Q: What does r2SCAN give for BaNiO₂ (Cmcm)?
A: The lattice constant a is 5.707 Å, the b is 9.255 Å, the unit-cell parameter c is 4.749 Å, the ρ_calc is 6.038 g cm⁻³, the mean NN distance is 2.081 Å and the smallest interatomic separation is 1.875 Å.
Measurements on BaNiO2 (Cmcm) find a = 5.735, b = 9.19, c = 4.755 Å (diffraction, on the paper's own axes).

Q: What does r2SCAN give for Cu₂CdSiS₂Te₂ (Fmm2)?
A: The lattice constant a is 8.195 Å, the b is 8.265 Å, the unit-cell parameter c is 11.01 Å, the ρ_calc is 5.230 g cm⁻³, the mean NN distance is 2.357 Å and the smallest interatomic separation is 2.176 Å.

Task: estimate the PBEsol result for Gd substituting for Sc in 2H-ScCuO2 (P63/mmc) (1 in 8).
Answer: lattice constant a 3.254 Å, unit-cell parameter c 11.27 Å, doped-site bond distance d_avg, averaged over the 6 nearest neighbours 2.251 Å and per-atom volume change ΔV/V_0 3.099 %

Task: estimate the r2SCAN result for Na substituting for Rb in RbMg4Bi3 (P4/mmm) (1 in 4).
Answer: lattice constant a 4.796 Å, unit-cell parameter c 11.29 Å, doped-site bond distance d_avg, averaged over the 20 nearest neighbours 4.348 Å and per-atom volume change ΔV/V_0 -1.374 %

Q: What does r2SCAN give for ordered Mg₀.₃₇₅Zn₀.₆₂₅S₀.₆₂₅Se₀.₃₇₅ (P3m1)?
A: The lattice constant a is 3.957 Å and the unit-cell parameter c is 25.85 Å.

Q: What does r2SCAN give for aluminum incorporated on the germanium sublattice (Al_Ge) (site 8 of 9) in ordered Ge₀.₅₆₂₅Si₀.₄₃₇₅ (Cm) (1 in 18)?
A: The lattice constant a is 13.07 Å, the b is 3.919 Å, the unit-cell parameter c is 13.70 Å, the doped-site bond distance d_avg, averaged over the 4 nearest neighbours is 2.463 Å and the per-atom volume change ΔV/V_0 is 0.426 %.

Q: What does HSE06 give for molybdenum incorporated on the aluminum sublattice (Mo_Al) in CaTi2O4-type magnesium aluminum oxide (1 in 12)?
A: The lattice constant a is 2.800 Å, the b is 9.239 Å, the unit-cell parameter c is 9.433 Å, the doped-site bond distance d_avg, averaged over the 6 nearest neighbours is 2.067 Å and the per-atom volume change ΔV/V_0 is 2.693 %.

Task: estimate the PBEsol result for manganese incorporated on the tungsten sublattice (Mn_W) (site 3 of 3) in TaW₆ (I4/mmm) (1 in 30).
Answer: lattice constant a 3.160 Å, unit-cell parameter c 22.16 Å, doped-site bond distance d_avg, averaged over the 8 nearest neighbours 2.709 Å and per-atom volume change ΔV/V_0 -0.718 %

Q: What does PBEsol give for MnFe₄Ni (P1̄) (remark: doubtful)?
A: The lattice constant a is 2.454 Å, the b is 4.218 Å and the unit-cell parameter c is 6.429 Å.

Q: What does r2SCAN give for Au substituting for Ni in Co5NiGe2Si4 (Pmm2) (1 in 4)?
A: The lattice constant a is 3.806 Å, the b is 3.872 Å, the unit-cell parameter c is 9.214 Å, the doped-site bond distance d_avg, averaged over the 13 nearest neighbours is 2.691 Å and the per-atom volume change ΔV/V_0 is 2.086 %.

Task: estimate the r2SCAN result for ordered In₀.₅Al₀.₅N (Pmm2).
Answer: lattice constant a 3.289 Å, b 10.14 Å and unit-cell parameter c 4.598 Å

Q: What does r2SCAN give for tin incorporated on the gallium sublattice (Sn_Ga) in CuHg₂GaSe₄ (I4̄) (1 in 5)?
A: The lattice constant a is 5.963 Å, the unit-cell parameter c is 11.64 Å, the doped-site bond distance d_avg, averaged over the 4 nearest neighbours is 2.644 Å and the per-atom volume change ΔV/V_0 is 1.921 %.

Q: What does r2SCAN give for silicon incorporated on the phosphorus sublattice (Si_P) in Li₂SrAg₂P₂ (R3̄m) (1 in 8)?
A: The lattice constant a is 4.352 Å, the unit-cell parameter c is 23.87 Å, the doped-site bond distance d_avg, averaged over the 10 nearest neighbours is 2.836 Å and the per-atom volume change ΔV/V_0 is 0.715 %.

Q: What does r2SCAN give for selenium incorporated on the zinc sublattice (Se_Zn) in ilmenite-type zinc metatitanate (1 in 8)?
A: The lattice constant a is 5.122 Å, the unit-cell parameter c is 13.96 Å, the doped-site bond distance d_avg, averaged over the 6 nearest neighbours is 2.461 Å and the per-atom volume change ΔV/V_0 is 2.105 %.

Q: What does HSE06 give for silicon dioxide (Cmc2₁)?
A: The lattice constant a is 8.642 Å, the b is 10.29 Å and the unit-cell parameter c is 8.847 Å.

Task: estimate the r2SCAN result for K substituting for Ba in BaAgAsTe3 (P21/m) (1 in 4).
Answer: lattice constant a 9.107 Å, b 4.384 Å, unit-cell parameter c 10.05 Å, doped-site bond distance d_avg, averaged over the 10 nearest neighbours 3.683 Å and per-atom volume change ΔV/V_0 1.633 %

Task: estimate the r2SCAN result for Cu substituting for Li in LiPd2 (Fd-3m) (1 in 8).
Answer: lattice constant a 7.323 Å, doped-site bond distance d_avg, averaged over the 16 nearest neighbours 3.051 Å and per-atom volume change ΔV/V_0 -0.756 %

Q: What does r2SCAN give for Ga substituting for Zn in Ca5ZnO6 (C2/m) (1 in 4)?
A: The lattice constant a is 5.784 Å, the b is 10.03 Å, the unit-cell parameter c is 5.776 Å, the doped-site bond distance d_avg, averaged over the 6 nearest neighbours is 2.367 Å and the per-atom volume change ΔV/V_0 is 0.818 %.

Task: estimate the PBEsol result for a (010) surface slab of BeHg₄Te₅ (about 9 Å thick (on the ordered crystal's own axes)).
Answer: lattice constant a 10.95 Å, b 14.77 Å, mean NN distance 2.622 Å and geometric thickness (center to center of the outermost atoms) 7.380 Å

Task: estimate the r2SCAN result for strontium incorporated on the barium sublattice (Sr_Ba) in barium zinc pyrophosphate (P1̄) (1 in 4).
Answer: lattice constant a 5.308 Å, b 7.283 Å, unit-cell parameter c 7.523 Å, doped-site bond distance d_avg, averaged over the 10 nearest neighbours 2.821 Å and per-atom volume change ΔV/V_0 -2.142 %

Q: What does PBEsol give for indium incorporated on the germanium sublattice (In_Ge) in CrRuFeGe (R3m) (1 in 8)?
A: The lattice constant a is 4.121 Å, the unit-cell parameter c is 10.08 Å, the doped-site bond distance d_avg, averaged over the 8 nearest neighbours is 2.610 Å and the per-atom volume change ΔV/V_0 is 1.505 %.

Q: What does r2SCAN give for lanthanum incorporated on the strontium sublattice (La_Sr) in Sr₂PdTeO₆ (C2/m) (1 in 6)?
A: The lattice constant a is 10.63 Å, the b is 5.457 Å, the unit-cell parameter c is 5.166 Å, the doped-site bond distance d_avg, averaged over the 8 nearest neighbours is 2.598 Å and the per-atom volume change ΔV/V_0 is 1.037 %.

Q: What does HSE06 give for Sn2Te5 (C2/m)?
A: The lattice constant a is 14.69 Å, the b is 4.297 Å, the unit-cell parameter c is 9.819 Å, the ρ_calc is 5.668 g cm⁻³, the mean NN distance is 2.852 Å and the angle β between the conventional lattice vectors a and c is 124.2 °.

Task: estimate the r²SCAN+D3(BJ) result for TiBr₂I (Ama2).
Answer: lattice constant a 6.060 Å, b 6.676 Å, unit-cell parameter c 12.20 Å, ρ_calc 4.502 g cm⁻³, mean NN distance 2.614 Å and I–neighbour distance averaged over the 2 closest atoms 2.766 Å

Task: estimate the r2SCAN result for chlorine incorporated on the sulfur sublattice (Cl_S) (next to 4 Cd) in ordered Cd₀.₅Zn₀.₅S₀.₅Se₀.₅ (P3m1) (6.25% Cl).
Answer: lattice constant a 4.069 Å, unit-cell parameter c 27.04 Å, doped-site bond distance d_avg, averaged over the 4 nearest neighbours 2.738 Å and per-atom volume change ΔV/V_0 0.968 %

Q: What does r2SCAN give for As substituting for Sn in SnGe2 (I41/amd) (1 in 10)?
A: The lattice constant a is 4.221 Å, the unit-cell parameter c is 17.96 Å, the doped-site bond distance d_avg, averaged over the 4 nearest neighbours is 2.535 Å and the per-atom volume change ΔV/V_0 is -0.544 %.

Q: What does r2SCAN give for HfNbTi₃C₅ (R3m)?
A: The lattice constant a is 3.135 Å and the unit-cell parameter c is 38.21 Å.

Q: What does r2SCAN give for Sr substituting for Ba (site 2 of 2) in 9R-BaRuO3 (R-3m) (1 in 6)?
A: The lattice constant a is 5.732 Å, the unit-cell parameter c is 21.50 Å, the doped-site bond distance d_avg, averaged over the 12 nearest neighbours is 2.910 Å and the per-atom volume change ΔV/V_0 is -1.023 %.

Task: estimate the r2SCAN result for IrCuAl₂ (Fm3̄m).
Answer: lattice constant a 5.971 Å

Q: What does PBEsol give for In₆GaNAs₆ (P1)?
A: The lattice constant a is 4.158 Å, the b is 4.158 Å and the unit-cell parameter c is 23.93 Å.

Task: estimate the r2SCAN result for calcium incorporated on the magnesium sublattice (Ca_Mg) (10-fold site) in Mg₅YPt (Cmcm) (1 in 30).
Answer: lattice constant a 4.289 Å, b 10.17 Å, unit-cell parameter c 14.33 Å, doped-site bond distance d_avg, averaged over the 10 nearest neighbours 3.244 Å and per-atom volume change ΔV/V_0 1.388 %

Q: What does r2SCAN give for Sr2Ta5O9 (P4/mmm)?
A: The lattice constant a is 4.147 Å and the unit-cell parameter c is 12.03 Å.